* Al5P3As2 (I-4m2): DFT (PBE) (remark: without LO-TO splitting) top zone-centre optical mode 451 1/cm
* AgAs2AuMn2 (P-4m2): SevenNet-l3i5 (machine-learned potential) (remark: without LO-TO splitting) top zone-centre optical mode 209 1/cm
* alpha-quartz silica (P3_221): DFT (PBEsol) (remark: without LO-TO splitting) top zone-centre optical mode 1140 1/cm; vs experiment: highest zone-centre phonon 1157 cm⁻¹ (1.5 K, infrared reflectivity fit)
* BrCsGeI2 (P4/mmm), lattice fixed to that of CsGeClI2: PET-MAD-S 1.6 (machine-learned potential) (remark: without LO-TO splitting) top zone-centre optical mode 81 1/cm
* Ga2N3Y (P2_1/m): DFT (PBEsol) (remark: without LO-TO splitting) top zone-centre optical mode 741 1/cm
* cubic zinc sulfide, ε = +1.6% along [001], all other strain components zero: PET-OMAD-S (machine-learned potential) (remark: without LO-TO splitting) top zone-centre optical mode 272 1/cm; vs experiment: unstrained ZnS (F-43m): highest zone-centre phonon 278 cm⁻¹ (at 16 K, by Raman scattering)
* CsCl-type RuSi (Pm-3m): SCAN (remark: without LO-TO splitting) top zone-centre optical mode 238 1/cm
* BeNi (Pm-3m), +1.6% biaxial strain in the (001) plane: DFT (PBEsol) (remark: without LO-TO splitting) top zone-centre optical mode 492 1/cm
* aluminum chloride (C2/m), +2.4% (001) biaxial strain, out-of-plane dimension fixed: PBE+D3(BJ) (remark: without LO-TO splitting) top zone-centre optical mode 426 1/cm
* C2GaV (P6_3mc): SevenNet-l3i5 (machine-learned potential) (remark: without LO-TO splitting) top zone-centre optical mode 812 1/cm
* N3NbTaTi (Amm2): SevenNet-0 (machine-learned potential) (remark: without LO-TO splitting) top zone-centre optical mode 575 1/cm
* wurtzite zinc selenide: DFT-LDA (remark: without LO-TO splitting) top zone-centre optical mode 222 1/cm; vs experiment: ZnSe (zinc blende, F-43m): highest zone-centre phonon 205 cm⁻¹ (powder, 300 K, Raman scattering)
* B8FeRe (C2/m): PET-OMat-S (machine-learned potential) (remark: without LO-TO splitting) top zone-centre optical mode 909 1/cm
* ordered Mg0.8Zn0.2S (I4/m): MACE-MPA-0 (machine-learned potential) (remark: without LO-TO splitting) top zone-centre optical mode 281 1/cm
* ordered Ge0.9Si0.1 (R3m): GFN1-xTB (tight binding) (remark: without LO-TO splitting) top zone-centre optical mode 312 1/cm
* Al3As7Ga4 (Cm): MACE-MPA-0 (machine-learned potential) (remark: without LO-TO splitting) top zone-centre optical mode 336 1/cm
* CuCrS2 (R3m): DFT-LDA (remark: without LO-TO splitting) top zone-centre optical mode 420 1/cm
* In4N5Y (I4/mmm), lattice fixed to that of YSc4N5: DFT (r2SCAN) (remark: without LO-TO splitting) top zone-centre optical mode 631 1/cm
* SnO (Pmn21), -1% biaxial strain in the (010) plane: DFT-LDA (remark: without LO-TO splitting) top zone-centre optical mode 471 1/cm
* Co3FeNi4 (P2/m): EAM (force field) (remark: without LO-TO splitting) top zone-centre optical mode 318 1/cm
* zinc-blende aluminum arsenide: GFN1-xTB (tight binding) (remark: without LO-TO splitting) top zone-centre optical mode 338 1/cm; vs experiment: highest zone-centre phonon 363 cm⁻¹ (zinc blende, Raman)
* Bi2O6Sr (P-31m), uniaxial strain ε = -3% along [0001]: DFT (PBEsol) (remark: without LO-TO splitting) top zone-centre optical mode 565 1/cm
* ordered Al0.75In0.25P (P-43m), +1% (001) biaxial strain, out-of-plane dimension fixed: SevenNet-l3i5 (machine-learned potential) (remark: without LO-TO splitting) top zone-centre optical mode 383 1/cm
* Zn4GeBr4 (P-43m): PET-OMat-S (machine-learned potential) (remark: without LO-TO splitting) top zone-centre optical mode 198 1/cm
* CN2Nb2Zr (P3m1): PET-OMAD-S (machine-learned potential) (remark: without LO-TO splitting) top zone-centre optical mode 621 1/cm
* ordered Hg0.5Zn0.5Se (P3m1): PET-MAD-S 1.6 (machine-learned potential) (remark: without LO-TO splitting) top zone-centre optical mode 206 1/cm
* rock-salt hafnium carbide, shear strain of +2.25% between the [001] and [110] directions: vdW-DF2 (remark: without LO-TO splitting) top zone-centre optical mode 389 1/cm
* GeSSe, sheet: PET-OMat-S (machine-learned potential) (remark: without LO-TO splitting) top zone-centre optical mode 352 1/cm
* Th2Zn (I4/mcm): SevenNet-0 (machine-learned potential) (remark: without LO-TO splitting) top zone-centre optical mode 176 1/cm
* RuFeS4 (P2/m), +1.5% biaxial strain in the (010) plane, other dimensions held: DFT (PBEsol) (remark: without LO-TO splitting) top zone-centre optical mode 457 1/cm
* BePbSSe (Pmm2): PET-OMat-S (machine-learned potential) (remark: without LO-TO splitting) top zone-centre optical mode 467 1/cm
* magnesium chloride, isolated sheet, lattice fixed to that of MgBr2: AM05 (remark: without LO-TO splitting) top zone-centre optical mode 358 1/cm